Simulation summary

In the lab, NaO2 (Fm-3m) shows a formation enthalpy of -260.2 kJ/mol (298 K).
Task: estimate the r2SCAN result for NaO2 [Cmce, #64].
Answer: ΔE_f -0.9 eV per atom

Q: What does r2SCAN+rVV10 give for KSc4Zr6C9F2 [R-3m]?
A: The percentage of total facet area from the dominant form in the equilibrium morphology is 59 %, the particle elongation (Gibbs–Wulff construction) is 1 and the formation energy of a 5 nm nanoparticle is -1.131 eV per atom.

When Ca5In2Sb6 (Pbam) is measured, the optical gap is 0.64 eV (Ca5Ga2As6 type, optical absorption).
Q: What does HSE06 give for Ca5In2Sb6 [Pbam]?
A: The computed min. direct gap is 0.63 eV and the computed band gap with SOC is 0.54 eV.

Q: What does r2SCAN give for NaLi3O2 [Ia-3]?
A: The computed band-gap energy is 4.5 eV.

Q: What does the study of adsorption in HSE06+D4 (starting from r2SCAN's structures) give for V4Sc2AgKO14(010) [Pc, #7] (slab: large)?
A: The energy of adsorption of OH from the D4-corrected HSE06 hybrid functional is 1.39 eV.

In the lab, Zn3V2O8 (Cmce) shows a band gap of 2.96 eV (powder, UV-vis absorption edge with integrating sphere).
Task: estimate the HSE06 result for Zn3V2O8 [P21/c].
Answer: computed min. direct gap 4.78 eV

Q: What does r2SCAN give for IrCoN4I3 [Cmmm, #65]?
A: The computed min. direct gap is 1.32 eV.

Q: What does HSE06 give for Hf2ZnO5 [Cmcm, #63]?
A: The ΔE_f is -3.0 eV per atom.

Q: What does HSE06 give for Ta2Pb2O7 [C2/c, #15]?
A: The computed band-gap energy is 3.3 eV.

Q: What does r2SCAN+rVV10 give for Ti2LaRbO6(110) [Pm-3m, #221]?
A: The surface energy σ is 1.4 J/m^2.

Q: What does r2SCAN give for Sc3Ti4MoN8 [R-3m]?
A: The bulk modulus is 261 GPa.

Experimentally, CoY (amorphous) has a saturation moment per atom of 0.3 μB (film, 4.2 K).
Q: What does r2SCAN give for CoY [Pnma, #62]?
A: The net magnetization is 0.0 μB per atom.

Task: estimate the r2SCAN result for Al7Ru9 [Pm-3m, #221].
Answer: computed band-gap energy 0.0 eV

Q: What does r2SCAN give for Ir3LiO6(103) [Pnnm, #58]?
A: The work function is 4.8 eV.

Q: What does r2SCAN give for AlSiC2 [P-3m1]?
A: The shear modulus is 158 GPa and the Young's modulus is 374 GPa.

Task: estimate the PBEsol result for Zn2NiLa2 [Cmcm, #63].
Answer: computed band-gap energy 0.0 eV

Task: estimate the r2SCAN result for a H interstitial defect (H_i) in Sn5PbPt3 [C2/c, #15].
Answer: binding energy for single-H insertion -0.81 eV, relaxation volume of one H interstitial 10.8 Å3 and ΔM_tot of the cell on adding one H atom 0.00 Bohr magnetons

Task: estimate the r2SCAN result for Os2ZrSi2 [I4/mmm, #139].
Answer: density 11.13 g/cm³, decomposition energy ΔE_d (compound minus competing phases) 39 meV atom⁻¹, cohesive energy per atom 6.91 eV per atom and electronic density of states at the Fermi level N(E_F) 0.36 per eV per atom

Task: estimate the r2SCAN result for PbFCl-type CaHCl.
Answer: net magnetization 0.0 μB per atom

Q: What does r2SCAN give for Zr6In3N4(0001) [P6_3/mmc, #194]?
A: The work function is 4.0 eV.

Task: estimate the r2SCAN result for a He interstitial defect (He_i) in CrPdO4 [Cmmm, #65].
Answer: binding energy for single-He insertion -1.98 eV, relaxation volume of one He interstitial 2.4 Å3 and ΔM_tot of the cell on adding one He atom 0.00 Bohr magnetons

Measurements on Pb2P2S6 (P21/c) find a density of 4.8 g/cm³ (monoclinic, single crystal, X-ray).
Task: estimate the r2SCAN result for Pb2P2S6 [P2_1/c, #14].
Answer: density 4.65 g/cm³, decomposition energy ΔE_d (compound minus competing phases) -50 meV atom⁻¹ and cohesive energy per atom 3.56 eV per atom

Q: What does HSEsol give for YLaO3 [R3c, #161]?
A: The ΔE_f is -3.7 eV per atom.

Task: estimate the r2SCAN+U result for V2Mg2Rb3CsF12 [P6_3/mmc, #194].
Answer: net magnetization 0.0 μB per atom

Q: What does r2SCAN give for Sn12Au11ReMg6Sc6 [Pm, #6]?
A: The decomposition energy ΔE_d (compound minus competing phases) is 66 meV atom⁻¹, the cohesive energy per atom is 3.87 eV per atom and the electronic density of states at the Fermi level N(E_F) is 0.47 per eV per atom.

Task: estimate the r2SCAN result for GaBAs2(010) [Pna2_1, #33].
Answer: VBM depth below vacuum 5.1 eV

Q: What does HSE06 give for Ta2Mo3Te10 [C2/m]?
A: The computed band-gap energy is 0.0 eV.

Q: What does r2SCAN give for InRhNiMg [F-43m, #216]?
A: The ΔE_f is -0.4 eV per atom.

Q: What does r2SCAN give for Be2SiS2Cl4 [Ibam]?
A: The bulk modulus is 9 GPa.

Q: What does r2SCAN give for AgLu22LaBa12O48 [Pm, #6]?
A: The net magnetization is 0.0 μB per atom.

Q: What does the study of a defect in HSE06 (with r2SCAN's lattice and size correction) give for interstitial H in BeGeAs2 [I-42d]?
A: The HSE06 donor charge transition level below the conduction band minimum is 0.22 eV and the HSE06 trap depth of the deepest defect level, relative to the nearest band edge is 0.22 eV.

Q: What does r2SCAN give for Ni5Si(131) [Cmmm, #65]?
A: The work function is 5.0 eV.